- pyrite-type RuSe$_2$: r²SCAN+rVV10 atomization energy per atom 4.58 eV atom⁻¹ [experiment: cohesive energy 4.59 eV per atom (heats of formation)]
- wurtzite CdSe (P63mc): vdW-DF3-opt2 a-axis length 4.334 angstrom, c-axis lattice parameter 7.088 angstrom [experiment: a = 4.3, c = 7.002 Å (wurtzite)]
- orthorhombic Ba$_2$SiO$_4$ (Pnma, No. 62): optB86b-vdW a-axis length 7.505 angstrom, b-axis lattice constant 5.781 angstrom, c-axis lattice parameter 10.224 angstrom [experiment: a = 7.513, b = 5.772, c = 10.225 Å (diffraction, on the paper's own axes)]
- BaTe4O9 (C2/c): r²SCAN0 (remark: of the electrons alone, at long wavelengths) optical refractive index 1.92, refractive index anisotropy (Δn) 0.163
- Mg$_2$Si (Fm$\bar{3}$m, No. 225): BLYP volume per atom 22 Å^3/atom [experiment: volume 21.34 Å³/atom (diffraction)]
- GdPd (Cmcm): rVV10 volume per atom 24 Å^3/atom [experiment: volume 22.41 Å³/atom (diffraction)]
- spinel ZnCr$_2$S$_4$: MS2 formation energy from the elements -1.0 eV atom⁻¹
- Heusler Co$_2$FeSi: r²SCAN+rVV10 volume per atom 11 Å^3/atom